Fe2Pd5Au [#55], neutral point defect Va_{Pd} (site 1 of 3), 32-atom cell, from the pure elements by r2SCAN+rVV10 (remark: doubtful: it includes the strain energy of another functional's geometry) → E_f 1.71 eV
VGa2Al8 [#2], (001) slab, 6.9 Å film by PET-OMAD-S (machine-learned potential) → surface energy σ 0.89 J/m²
HfSc2Pt2Ag3 [Amm2] by r2SCAN-L → atomic volume 19.1 Å³ per atom
Nb5Pd4Au [P4/mmm], (101) surface, 11.1 Å film by r2SCAN → computed VBM–CBM gap 0.00 eV
GaSnBi, (110) film, about 12 Å thick, with Al for the outermost Ga by HSE06 (remark: doubtful) → electron work function 4.08 eV
SiO2 [P21/c], (001) surface, 12.3 Å film by r2SCAN → ⟨dNN⟩ 1.612 angstrom, film thickness (nucleus to nucleus) 11.33 angstrom, smallest interatomic separation 1.598 angstrom
BaCoO2 [P3121] by rigid-ion Morse (force field) → atomic volume 17.3 Å³ per atom [experimental value: volume = 16.62 Å³/atom (diffraction)]
MgTi2Ir2 [#127], (101) slab, 10.9 Å film by r2SCAN+SOC → N(E) within ~0.2 eV of EF 0.663 states/eV per atom
AgPbSeF [P4/nmm], (100) surface, 8.2 Å film by PBEsol → E_vac − E_CBM 3.57 eV
Co5Pd3 [#160] by r2SCAN → N(E) within ~0.2 eV of EF 0.818 states/eV per atom, spin polarization around the Fermi energy -65.12 %, highest spin magnetic moment among all atomic sites 2.154 μ_B
ThSiSe [#139], neutral point defect Va_{Se}, 30-atom cell, from the pure elements by r2SCAN → E_f 4.25 eV
ZrTi3Nb3, thin (001)-oriented layer, about 15 Å thick (on the ordered crystal's own axes), with Hf for the outermost Zr by r2SCAN → electron work function 3.38 eV